DFT results

formula; symmetry; lab value; functional; result
Ba3SrMg2Ir2O12; Pn-3m; -; DFT (r2SCAN); resultant moment per magnetic site with spin orientations relaxed 0.00 μ_B
K₂HgSn; P6₃/mmc; -; r2SCAN+rVV10; enthalpy of formation -0.3 eV/atom
Ti₃Ru₂Ir₃Si₂O₂₀; Cmm2; -; r2SCAN+U; "ρ 7.22 g/cm³; density of states at the Fermi energy 0.162 per eV per atom"
Ge₃N₄; I4̄3d; Ge3N4 (Fd-3m): shear modulus 188 GPa (laser ultrasonics); DFT (r2SCAN); "shear modulus of elasticity 112 GPa; Young's modulus 284 GPa"